HSE06 run on BaCrP2O7 (P-1) finished: calculated widest gap near the Fermi level = 4.354 eV, calculated gap between filled and empty levels = 4.354 eV, largest spin moment on one atom = 3.339 μB
HSE06 run on Ga3Al2P2As3 (Cm) finished: calculated widest gap near the Fermi level = 2.100 eV, calculated gap between filled and empty levels = 2.100 eV
HSE06 run on Ga5AlAs3Sb3 (Cm), neutral F interstitial, 36-atom cell finished: calculated widest gap near the Fermi level = 0.890 eV, calculated gap between filled and empty levels = 0.000 eV
B3LYP run on strontium scandate (SrSc2O4) (Cmcm), Lu-for-Sc substitution, 1 in 12 finished: calculated widest gap near the Fermi level = 4.812 eV, calculated gap between filled and empty levels = 4.812 eV
HSE06 run on In2Ga2P3As (P1), Sn-for-Ga substitution (site 3 of 4), 1 in 8 (remark: doubtful) finished: calculated widest gap near the Fermi level = 0.482 eV
HSE06 run on AgCuHgGeTe4 (I-4), neutral Ag vacancy, 32-atom cell finished: calculated widest gap near the Fermi level = 0.320 eV, calculated gap between filled and empty levels = 0.000 eV
PBEsol run on Ag5Hg4P8Cl5 (C2/m), neutral Cu interstitial, 44-atom cell finished: calculated widest gap near the Fermi level = 0.679 eV, calculated gap between filled and empty levels = 0.000 eV
HSE06 run on chalcopyrite cadmium tin arsenide, In-for-Sn substitution, 1 in 8 finished: calculated widest gap near the Fermi level = 0.206 eV, calculated gap between filled and empty levels = 0.000 eV; vs measured: undoped CdSnAs2 (I-42d): band gap 0.26 eV
B3LYP run on Cs2TeO2F4 (C2/m), neutral F vacancy defect, 36-atom cell finished: calculated widest gap near the Fermi level = 2.675 eV, calculated gap between filled and empty levels = 2.675 eV, net spin moment of the cell = 1 μB, largest spin moment on one atom = 0.312 μB
r2SCAN run on LiCaMgSiN3 (C2/m) finished: calculated widest gap near the Fermi level = 3.463 eV, calculated gap between filled and empty levels = 3.463 eV; vs measured: LiCaMgSiN3 (C2/m): band gap 4.6 eV (powder, doped, UV/vis reflectance edge)
SOGGA11-X run on M-YTaO4 (C2/c) finished: calculated widest gap near the Fermi level = 7.917 eV, calculated gap between filled and empty levels = 7.917 eV; vs measured: band gap 5.0 eV (transmittance)
HSE06 run on Cs5CuO2Te (P4/mmm) finished: calculated widest gap near the Fermi level = 1.935 eV, calculated gap between filled and empty levels = 1.935 eV
HSE06 run on Ag2CuPTe4 (I-4), Au-for-Ag substitution (site 2 of 2), 1 in 8 finished: calculated widest gap near the Fermi level = 0.372 eV, calculated gap between filled and empty levels = 0.372 eV
r2SCAN run on Rb2MnSe2 (Ibam), neutral Rb vacancy defect, 30-atom cell (remark: not the ground state) finished: calculated widest gap near the Fermi level = 1.851 eV, calculated gap between filled and empty levels = 0.000 eV
HSE03 run on ZnP2O4H4 (Pmma), neutral H vacancy (site 1 of 2), 44-atom cell finished: calculated widest gap near the Fermi level = 2.623 eV, calculated gap between filled and empty levels = 2.623 eV, net spin moment of the cell = 1 μB, largest spin moment on one atom = 0.106 μB
TM run on GaS (R-3m) finished: calculated widest gap near the Fermi level = 1.691 eV, calculated gap between filled and empty levels = 1.691 eV; vs measured: GaS (3-layer polytype, R-3m): band gap 2.55 eV (film, room-temperature photoluminescence)